First-principles data

monoclinic In3Al3As4Sb2 in Cm was studied in HISS+SOC, where its average volume per atom equals 27.2 A^3/atom.

Within SCAN, PtPb2 in Fm-3m is found to have an average volume per atom of 25.0 A^3/atom.

Within HSEsol, hexagonal YCo3B2 in P6/mmm (at 5 gigapascals) is found to have an average volume per atom of 10.1 A^3/atom. In experiments on YCo3B2 (P6/mmm) at ambient pressure, the volume is 11.01 Å³/atom (diffraction).

zinc blende SnGe (at 1 gigapascals) was studied in PBEsol, where its average volume per atom equals 28.0 A^3/atom.

YAgSeS in P3m1 (2 + 2 superlattice) was studied in PET-OMAD-S (machine-learned potential), where its average volume per atom equals 23.7 A^3/atom.

Within LDA, Cs2TaF4 in Fmmm is found to have an average volume per atom of 18.2 A^3/atom.

tetragonal Cu2HgSnS4 in I-42m was studied in r2SCAN+SOC, where its average volume per atom equals 21.3 A^3/atom.

monoclinic AuPS2 in Cm (+0.8% axial strain in the [001] direction) was studied in rVV10, where its average volume per atom equals 22.6 A^3/atom.

Within rev-vdW-DF2, Cs2PbCl2At2 in I4/mmm (at 1.5 GPa) is found to have an average volume per atom of 41.0 A^3/atom.

trigonal LuGa3Al2 in P-3m1 was studied in MACE-MPA-0 (machine-learned potential), where its average volume per atom equals 18.3 A^3/atom.

NaKTe in F-43m was studied in AM05, where its average volume per atom equals 39.5 A^3/atom. When NaKTe (Pnma) is measured, the volume is 33.78 Å³/atom (diffraction).

rhombohedral InGa4N2As3 in R3m (at 6 gigapascals) was studied in PET-OMAD-S (machine-learned potential), where its average volume per atom equals 17.6 A^3/atom.

Within PBEsol, Sr2SnTe3 in C2/m is found to have an average volume per atom of 34.7 A^3/atom.

rhombohedral Cd5SSe4 in R3m was studied in Stillinger-Weber (force field), where its average volume per atom equals 27.1 A^3/atom.

cubic Al3GaN4 in Pm-3m was studied in PET-OMAD-S (machine-learned potential), where its average volume per atom equals 8.6 A^3/atom.

tetragonal CuAl2AsS2 in I-4m2 was studied in PBEsol, where its average volume per atom equals 19.6 A^3/atom.

HfGeO4 in I41/amd was studied in r2SCAN+D3(BJ)-ATM, where its average volume per atom equals 11.6 A^3/atom. Measurements on HfGeO4 (I41/a) find a volume of 10.34 Å³/atom (diffraction).

Within WC, rhombohedral RbYSe2 in R-3m is found to have an average volume per atom of 29.6 A^3/atom.

Within HSE06+D3(BJ), monoclinic SbNS2F6 in C2/m (at 2 gigapascals) is found to have an average volume per atom of 15.3 A^3/atom.

Within r2SCAN+D3(BJ), tetragonal CaAg2O4 in I4_1/a is found to have an average volume per atom of 12.5 A^3/atom.

Within vdW-DF2, Sc2CF2 in R-3m (+2.25% biaxial strain in the (0001) plane) is found to have an average volume per atom of 14.3 A^3/atom.

Within rVV10, rhombohedral CaZnAsCl in R-3m is found to have an average volume per atom of 23.7 A^3/atom.

Within LDA, rhombohedral Sb2S2Se in R-3m (remark: doubtful: it relaxed to a cell whose proportions differ from the given one's by over 8%) is found to have an average volume per atom of 23.9 A^3/atom.

Na2SICl3Br2 in Fmm2 was studied in PBEsol, where its average volume per atom equals 28.7 A^3/atom.